Computed values

* Al4InP2As3 [Imm2, No. 44]: vdW-DF atomic volume 24.6 Å³ per atom
* Ni4Ru5Nb3 [Pmmm, No. 47]: r2SCAN lattice parameter a 3.800 Å, cell parameter along the b axis 3.831 Å, c-axis length 11.08 Å, D_calc 10.49 g/cm3, mean distance to the closest neighbouring atom 2.641 Å, shortest Nb–neighbor distance in the first coordination shell 2.627 Å
* Ga4AlP2As3 [Imm2], +1.2% biaxial strain in the (010) plane: PBEsol hole effective mass (harmonic mean over directions) 0.153 m0, 50th-percentile optical transition energy 4.076 eV, strain energy 2.979 meV per atom, mean in-plane stress σ∥ (positive = tensile) 1.915 GPa
* TlC4O2F2 [P-1, No. 2], -0.75% axial strain in the [010] direction: PBEsol atomic volume 13.7 Å³ per atom; vs expt.: unstrained TlC4O2F2 (P-1): volume 13.59 Å³/atom (293 K, diffraction)
* LaNiO6Br [P312]: mBEEF (remark: not the ground state) E_f -1.25 eV/atom
* B7N4P3 [I-4m2, No. 119], +2% axial strain in the [100] direction: HSE06 computed band gap 1.47 eV
* Al6NbZr [Amm2, No. 38], at the lattice parameters of ZrNbZn6: r2SCAN mean density of states in a window of roughly ±0.4 eV centred on EF 0.460 states/eV per atom
* Zr3Sr4O10 [I4/mmm, No. 139], -1% axial strain in the [110] direction: rigid-ion Morse (force field) atomic volume 14.9 Å³ per atom
* SnInAu8Pd2 [P-1, No. 2], biaxially strained by -0.75% in the (001) plane: PBEsol (remark: doubtful) strain energy 0.858 meV per atom
* IrTi [Pm-3m, No. 221]: PBEsol mean density of states in a window of roughly ±0.2 eV centred on EF 1.530 states/eV per atom, Fermi velocity averaged over the Fermi surface 3.477 10⁵ m/s
* ScCuBe2Te4 [Ama2, No. 40]: HSE06 D_calc 4.992 g/cm3, mean distance to the closest neighbouring atom 2.497 Å, lattice parameter a 8.525 Å, cell parameter along the b axis 8.532 Å, c-axis length 11.65 Å
* MgSb2O6 [P-421m]: r2SCAN elastic modulus C44 85.13 GPa, Voigt-Reuss-Hill Poisson ratio ν_VRH 0.278, longitudinal sound velocity vl (polycrystalline) 7.087 km s⁻¹, aggregate shear-wave velocity VS 3.927 km s⁻¹, elastic Debye temperature θD 576.8 K
* NiPt2Zr [I4/mmm, No. 139]: PBEsol mean density of states in a window of roughly ±0.2 eV centred on EF 0.533 states/eV per atom, Fermi velocity averaged over the Fermi surface 3.596 10⁵ m/s, G_Hill 95.25 GPa, isotropic Young's modulus in the Voigt–Reuss–Hill (VRH) scheme 250.9 GPa, elastic modulus C11 303.5 GPa, elastic modulus C12 195.2 GPa
* LiH2I [P2_1/m, No. 11], +1.5% biaxial strain parallel to (001), zero out-of-plane strain: HSE06+D3(BJ) computed band gap 5.79 eV
* brownmillerite barium indium oxide, biaxially strained by +1% in the (001) plane: r2SCAN electron effective mass m* 0.27 m0
* Y2TeS [R3m, No. 160]: HSE06 mean density of states in a window of roughly ±0.2 eV centred on EF 0.143 states/eV per atom, G_Hill 50.70 GPa, isotropic Young's modulus in the Voigt–Reuss–Hill (VRH) scheme 125.7 GPa, structural energy difference relative to the P63/mmc form 7.59 meV per atom, Voigt-Reuss-Hill Poisson ratio ν_VRH 0.239, longitudinal sound velocity vl (polycrystalline) 5.104 km s⁻¹